DFT results

compound; symmetry; system; theory; remark; cell volume per atom [Å³/atom]; expt.
PdPtSn4; P4/mmm, no. 123; -; mBEEF; -; 22.3; -
Cu2Ga2Se3S; C2; at 2 GPa; r2SCAN; -; 20.4; -
InGaP2; Cmmm, no. 65; pressurized to 6 GPa; r²SCAN+D3(BJ); -; 22.2; -
TaAu2Cu; P4/mmm, no. 123; -; EAM (force field); doubtful: it relaxed to a cell whose proportions differ from the given one's by over 8%; 16.4; -
CuSbN2; I-42d, no. 122; -; r2SCAN; -; 13.3; -
CsPbTlCl6; P312, no. 149; -; LDA; doubtful: it relaxed to a cell whose proportions differ from the given one's by over 8%; 33.6; -
Y3IrZn2; P4/mmm, no. 123; -; r²SCAN+D3(BJ)-ATM; -; 21.4; -
Hf2VSi2Ge; Cmmm, no. 65; -; HSE06; -; 16.3; -
Ru2Pt3Ag; P4/mmm, no. 123; -; LDA; -; 14.4; -
Ba4Ge3O10; I4/mmm, no. 139; under uniaxial strain of +0.75% in the [110] direction; LC-ωPBE; -; 12.9; -
Ta3Pd; Cmmm, no. 65; -; HSE06; -; 17.1; -
Ga5Sb2As3; I-4m2, no. 119; -; PBEsol; -; 24.9; -
Sb4SeTe5; C2/m, no. 12; -; PET-OMat-S (machine-learned potential); -; 34.4; -
Ta2IrCo5; Amm2, no. 38; -; HISS; -; 12.0; -
CH3Cl; Cmc2_1, no. 36; pressurized to 1.5 GPa; r²SCAN+D3(BJ); -; 10.2; -
TiNbSi4; F222, no. 22; -; rev-vdW-DF2; -; 14.5; -
In3BN4; P-43m, no. 215; pressurized to 6 GPa; PBEsol; -; 12.0; -
CsGeSb; P3m1, no. 156; -; HSE06; -; 36.1; -
SnSi4Ge2C; Pm, no. 6; ε_biax = -1% in the (001) plane; PET-OMAD-S (machine-learned potential); -; 19.0; -
CaNb2O6; C2/m, no. 12; -; optPBE-vdW; -; 14.1; CaNb2O6 (Pbcn): volume 12.41 Å³/atom (diffraction)
GaN; -; ε_biax = -2% in the (10-10) plane; r2SCAN; -; 11.1; unstrained GaN (P63mc): volume 11.52 Å³/atom (diffraction)
Ca2Si3GeO10; P-1, no. 2; -; r²SCAN+rVV10; -; 10.3; -
HfNbMn2; P4/mmm, no. 123; -; vdW-DF; -; 15.6; -
Mg5ZnS2Te4; Cm, no. 8; -; PBEsol; -; 28.4; -
Hg4SSeTe2; I-42m, no. 121; -; PBEsol; -; 30.6; -
PbHgS2; Pmc2_1, no. 26; -; PBEsol; -; 28.7; -
Ba2Sc2AsP; Imma, no. 74; -; PBEsol; -; 31.1; -
AlN; F-43m; +1.5% biaxial strain in the (001) plane; PET-OMat-S (machine-learned potential); -; 10.8; unstrained AlN (P63mc): volume 10.43 Å³/atom (diffraction)
MgHgO2; R-3m; -1% uniaxial strain along [1-100]; HSE06; -; 13.4; -
ZrPtZn; P-62m, no. 189; -; r2SCAN; -; 17.4; -
Hf4InSnN2; P-6m2; -; LDA; -; 15.9; -
CuPt-ordered Ga2SbAs; R3m; 1 + 1 superlattice; BLYP; -; 29.1; -